Computed values

At the r2SCAN+rVV10 level, Ce₃TlK₄Se₈ (space group R3̄m, No. 166) shows an electrons per atom (filled shells, K 3p) of 6.0, a band centre from the Fermi level (filled shells, K 3p) of -13.90 eV, an electrons per atom (filled shells, Tl 6s) of 1.5, a band centre from the Fermi level (filled shells, Tl 6s) of -5.21 eV, an electrons per atom (filled shells, Tl 6p) of 1.3 and an electrons per atom (filled shells, Ce 5d) of 1.9.

At the r2SCAN level, YLuO₃ (space group C2, No. 5) shows a nearest neighbours (Lu–O) of 2.19 Å and a nearest neighbours (Y–O) of 2.22 Å.

According to r2SCAN, PdMg₆ (space group Cmcm, No. 63) has a reflectance (450 nm) of 81 %, a reflectance (550 nm) of 82 %, a reflectance (633 nm) of 82 % and a reflectance (650 nm) of 82 %.

At the r2SCAN level, A15 Fe shows a plasma frequency of 5.57 eV, a rms Fermi velocity of 4.16 ×10⁵ m/s, a resistivity times mean free path of 9.02 ×10⁻¹⁶ Ω m² and a spin polarisation of current of 56 %. Measurements on Fe (Im-3m) find a plasma energy of 4.09 eV (Drude fit by eye to infrared optical constants).

According to r2SCAN+U+rVV10, CsYVBr6 (space group P312) has a mean spins with what they induce (V) of 3 μB.

According to r2SCAN, PuNd₆O₁₂ (space group R3̄, No. 148) has a sizes of spin moments without 4f moments (with spin-orbit coupling, Pu) of 1.92 μB and a net spin moment without 4f moments (with spin-orbit coupling) of 1.87 μB per formula unit.

At the r2SCAN level, AuTaZr₂ (space group Pmmm, No. 47) shows a unscreened plasma energy of free electrons of 4.85 eV, a least unscreened plasma energy over polarisations of 4.34 eV, a lowest plasmon of 16.47 eV, a plasmonic quality −ε1/ε2 at 633 nm of 0.21, a sunlight absorbed by an opaque piece of 38 % and a daylight through a 10 nm film of 22 %.

According to r2SCAN, YbIn (space group Pm-3m) has a colour CIELAB (L*) of 80, a colour CIELAB (a*) of -2, a colour CIELAB (b*) of -8 and a colour CIELAB (C*) of 8.

At the r2SCAN level, B2 CdAu shows an interband ε2 (0.5 eV) of 7.2, an interband ε2 (0.75 eV) of 11, an interband ε2 (1 eV) of 21, an interband ε2 (1.25 eV) of 16, an interband ε2 (1.5 eV) of 16 and an interband ε2 (2 eV) of 19.

According to HSE06, TlCsSeO₃ (space group P3̄m1, No. 164) has a calculated band gap of 3.84 eV.

According to r2SCAN+U, TaFe₃Ra₃Si₂O₁₄ (space group P321, No. 150) has a sizes of spin moments (with spin-orbit coupling, Fe) of 3.80 μB and a net spin moment (with spin-orbit coupling) of 5.00 μB per formula unit.

At the r2SCAN+rVV10 level, GaAuBa₂N (space group P2₁/m, No. 11) shows a mean Bader charge (Ba) of 1.28 e, a mean Bader charge (Au) of -1.25 e, a mean Bader charge (Ga) of 0.39 e and a mean Bader charge (N) of -1.71 e.

According to r2SCAN, Sc3HfNi4 (space group I4/mmm) has a shear modulus of 51.4 GPa, a Young's modulus of 136 GPa, a Poisson ratio of 0.32, a density of 7.26 g/cm³, a hydrostatic bulk modulus of 126 GPa and a universal anisotropy index of 0.00.

According to r2SCAN+U+rVV10, Mn₂HgCs₃Br₉ (space group R3m, No. 160) has a distance to the next valence band of its spin of 0.09 eV.

According to r2SCAN+U, TlCrMoF6 (space group C2/c) has a Neel temperature of 18 K, a mean field temperature of 61 K, a Curie Weiss temperature of 41 K, a magnon bandwidth of 17 meV and a fastest magnon speed of 1.4 km/s.

At the r2SCAN+U level, PuSrTl₂Cl₈ (space group P1̄, No. 2) shows an other spins edge below the valence band top of 0.01 eV and an other spins edge above the conduction band bottom of 1.12 eV.